Computed values

Compound; Symmetry; Theory; Cell volume per atom [Å^3/atom]; expt.
K2ZrClI3Br2; Cm; DFT (r2SCAN); 37.7; -
Rb2KTeH; P4/mmm; hybrid DFT (HSE06); 34.2; -
LuIr; P63/mmc; hybrid DFT (HSE06); 21.5; LuIr (Pm-3m): volume = 18.46 Å³/atom (diffraction)
BaCaIrGa; R3m; DFT (PBEsol); 31.3; -
InGa2P2Sb; Cm, #8; DFT (PBEsol); 24.3; -
Ba2Zn2AsSbF2; P4mm; PET-MAD-S 1.6 (machine-learned potential); 22.8; -
ScHfN; P-6m2, #187; hybrid DFT (HSE06); 15.5; -
Al2S2Se; I41md, #109; DFT (PBEsol); 23.9; -